First-principles data

hexagonal YCuSi (P-6m2, No. 187) by r²SCAN (remark: doubtful: it relaxed to a cell whose proportions differ from the given one's by over 8%) -> cell volume per atom 18.8 Å3/atom [measured: YCuSi (P63/mmc): volume 18.49 Å³/atom (diffraction)]
trigonal platinum monoboride (P-3m1, No. 164) by MS0 -> cell volume per atom 11.3 Å3/atom [measured: PtB (P63/mmc): volume 9.91 Å³/atom (diffraction)]
Cu2Co2PtNi (P4/mmm), +1% biaxial strain in the (001) plane by LDA -> electronic DOS in a window of about ±0.2 eV centered on the Fermi energy 1.228 states/eV per atom, spin polarisation in the vicinity of the Fermi level -68.37 %, largest local spin magnetic moment μ_spin 1.666 μB
orthorhombic copper metastannate (Pnma, No. 62) by r²SCAN (remark: without LO-TO splitting) -> highest phonon wavenumber at q = 0 (without LO–TO splitting) 696 1/cm
orthorhombic GaAl7N8 (Cmmm, No. 65), +2% biaxial strain in the (001) plane by r²SCAN -> lowest q = 0 optical phonon frequency ν_opt (minus sign if imaginary) 170.8 1/cm, average lattice thermal conductivity at 300 K 22.63 W m-1 K-1, mean κ_lat of the monoisotopic crystal at T = 300 K 22.71 W m-1 K-1
GeSi10C (P3m1), -3% biaxial strain in the (0001) plane by HSE12s -> cell volume per atom 17.7 Å3/atom
tetragonal ScZrAl (P4/nmm, No. 129) by r²SCAN -> basal-plane resistivity due to electron-phonon scattering at 300 K 34.09 uOhm cm, c-axis electron-phonon resistivity at 300 K 109.8 uOhm cm, electron-phonon coupling constant λ 0.358, electron mean free path at 300 K 4.287 nm
tetragonal Ag2GeSn (P4/mmm, No. 123) by HISS -> electronic DOS in a window of about ±0.2 eV centered on the Fermi energy 0.289 states/eV per atom
monoclinic Zn4SSeTe2 (Cm, No. 8) by PET-OMat-S (machine-learned potential) -> Hill shear modulus 23.11 GPa, E_VRH 59.97 GPa, Poisson's ratio (Voigt–Reuss–Hill average) 0.297, longitudinal acoustic velocity (polycrystalline average) 3.973 km/s, polycrystalline shear wave velocity 2.133 km/s, Debye temperature from elastic constants 240.4 K
TiNb2Mo (F-43m) by RPA@r2SCAN -> formation enthalpy 0.01 eV/atom
monoclinic Sn2Sb2Te3Se2 (Cm, No. 8) by PBEsol+D3(BJ) -> formation enthalpy -0.20 eV/atom
alpha-titanium (P6_3/mmc, No. 194), +2% uniaxial strain along [0001] by LDA -> electronic DOS in a window of about ±0.2 eV centered on the Fermi energy 1.150 states/eV per atom, avg. Fermi velocity v_F 2.677 10⁵ m/s, E_strain 3.047 meV per atom, σ (uniaxial, tension positive) 2.777 GPa